First-principles data

Task: estimate the DFT-HSE06 result for T2-phase sodium niobate.
Answer: theoretical min. direct gap 3.34 eV and theoretical E_gap with SO coupling 2.97 eV
In experiments on NaNbO3 (Pbcm), the smallest direct gap is 4.45 eV (295 K, spectroscopic ellipsometry) and the band gap is 3.4 eV (approximate typical value).